Calculated properties

The (110) surface of zinc-blende InP (space group F-43m) (6.2 Å film) was studied in GGA-PBE, where its computed smallest direct gap equals 1.154 eV. Experimentally, bulk InP (cubic (-43m), F-43m) has a band gap of 1.35 eV. greenockite (cadmium sulfide) was studied in HSE06@PBE, where its computed smallest direct gap equals 2.112 eV. In the lab, it shows a band gap of 2.42 eV (bulk). Within PBE0@PBE, monoclinic indium monoselenide (space group C2/m) is found to have a computed smallest direct gap of 2.259 eV. Measurements on InSe (rhombohedral, R3m) find a smallest direct gap of 1.35 eV. Within GLLB-SC, a sheet of InS (space group P63/mmc) (1 layer) is found to have a computed smallest direct gap of 3.348 eV. In experiments on bulk InS (orthorhombic, Pnnm), the smallest direct gap is 2.58 eV (single crystal, 10 K, optical absorption). Within revPBE, the (11-20) surface of Sn2SeTe (space group R-3m) (8.7 Å film) is found to have a computed smallest direct gap of 0.806 eV. A nanosheet of ordered Mg$_{0.5}$Zn$_{0.5}$I$_2$ (space group P2/m) (1 layer thick) was studied in rev-vdW-DF2, where its computed smallest direct gap equals 2.263 eV. A film with its surfaces parallel to the (110) planes of strontium fluoride (SrF$_2$) (ca. 8 Å thick) was studied in GGA-PBEsol, where its computed smallest direct gap equals 5.686 eV. vacancy-ordered double perovskite Cs2SnCl6 (space group Fm-3m) was studied in HSE06@PBE, where its computed smallest direct gap equals 4.028 eV. As measured, it has an optical gap of 4.39 eV (powder, UV-vis absorption edge). Within LDA, the (100) surface of Ga3P2As (space group I-4m2) (7.8 Å film) is found to have a computed smallest direct gap of 1.413 eV. a (11$\bar{2}$0)-oriented ordered Hg$_{0.5}$Zn$_{0.5}$S surface (space group P3m1) (3.9 Å slab) was studied in AM05, where its computed smallest direct gap equals 2.669 eV. Within HSE06@PBE, the (110) face of cesium hexafluorosilicate (Cs$_2$SiF$_6$) (space group Fm$\bar{3}$m) (12.5 Å slab) is found to have a computed smallest direct gap of 8.474 eV. a (101)-oriented InKTe$_2$ surface (space group I4/mcm) (8.5 Å slab) was studied in AM05, where its computed smallest direct gap equals 1.434 eV. Within PBE+D3(BJ), a sheet of SnPtS2Se2 (space group Pm) (3 layers) is found to have a computed smallest direct gap of 0.840 eV. Within GGA-PBE, a (10$\bar{1}$0)-oriented AlGa$_5$N$_6$ surface (space group P31m) (9.6 Å slab) is found to have a computed smallest direct gap of 1.896 eV. pyrite-type ruthenium diselenide was studied in r²SCAN, where its computed smallest direct gap equals 0.624 eV. a (100)-oriented ordered CdSe$_{0.5}$S$_{0.5}$ surface (space group Pmn2$_1$) (8.6 Å slab) was studied in r²SCAN, where its computed smallest direct gap equals 1.938 eV. a (001)-oriented ordered Si$_{0.5}$Ge$_{0.5}$ surface (space group Pmma) (slab thickness 11.1 Å, H-passivated) was studied in LDA, where its computed smallest direct gap equals 1.001 eV. a (11$\bar{2}$0)-oriented ordered Ga$_{0.5}$Al$_{0.5}$N surface (space group P3m1) (4.8 Å slab) was studied in GGA-PBE, where its computed smallest direct gap equals 1.529 eV. A film with its surfaces parallel to the (110) planes of HgNa$_2$O$_2$ (ca. 7 Å thick) was studied in LAK, where its computed smallest direct gap equals 2.375 eV. Within HSE06+D3(BJ), a (11$\bar{2}$0)-oriented Y$_3$LaO$_6$ surface (space group P3m1) (7.4 Å slab) is found to have a computed smallest direct gap of 3.975 eV. Within HSEsol, a (110)-oriented cubic cadmium selenide surface (space group F$\bar{4}$3m) (8.8 Å slab) is found to have a computed smallest direct gap of 2.155 eV. Experiment gives bulk CdSe (zincblende, F-43m) a band gap of 1.7 eV (300 K). a (11$\bar{2}$0)-oriented CdPb$_3$S$_4$ surface (space group R$\bar{3}$m) (6.1 Å slab) was studied in HSE, where its computed smallest direct gap equals 1.005 eV. a (100)-oriented ordered Sn$_{0.5}$Ge$_{0.5}$O$_2$ surface (space group Cmmm) (6.5 Å slab) was studied in PBE+D3(BJ), where its computed smallest direct gap equals 1.122 eV. Within PW91, a (11$\bar{2}$0)-oriented ordered Cs$_{0.5}$K$_{0.5}$Br surface (space group R$\bar{3}$m) (9.9 Å slab) is found to have a computed smallest direct gap of 3.768 eV. Within HSE06@PBE, a nanosheet of ordered W$_{0.5}$Mo$_{0.5}$S$_2$ (space group Pmma) (1 layer thick) is found to have a computed smallest direct gap of 2.352 eV. Measurements on bulk W0.5Mo0.5S2 (alloy, P63/mmc) find a smallest direct gap of 1.85 eV (photoluminescence). Within GLLB-SC, a (100)-oriented SnSi$_2$Ge$_3$ surface (space group I$\bar{4}$m2) (slab thickness 6.1 Å, H-passivated) is found to have a computed smallest direct gap of 1.662 eV. Within HSE06+D3(BJ), a (0001)-oriented α-quartz silica surface (16.4 Å slab) is found to have a computed smallest direct gap of 5.647 eV. In the lab, bulk SiO2 (P42/mnm) shows an optical gap of 8.75 eV (single crystal, 290 K, optical absorption threshold). a (010)-oriented Sr$_3$As$_4$ surface (space group Fdd2) (4.4 Å slab) was studied in HSE06@PBE, where its computed smallest direct gap equals 1.761 eV. Within GGA-PBE, the (001) face of lanthanum lutetium oxide (LaLuO$_3$) (space group P2$_1$/m) (13.3 Å slab) is found to have a computed smallest direct gap of 2.748 eV. When bulk LaLuO3 (perovskite, Pnma) is measured, the optical gap is 5.6 eV. The (010) face of lanthanum tantalate (LaTaO$_4$) (space group C2/c) (11.4 Å slab) was studied in r²SCAN, where its computed smallest direct gap equals 4.505 eV. arsenic triselenide (As$_2$Se$_3$) (space group C2/m) was studied in r²SCAN+rVV10, where its computed smallest direct gap equals 0.778 eV. When As2Se3 (phase not stated) is measured, the smallest direct gap is 2.0 eV (single crystal, 300 K, optical absorption). A sheet of HfSnS4 (space group P2/m) (1 layer) was studied in HSEsol, where its computed smallest direct gap equals 1.840 eV.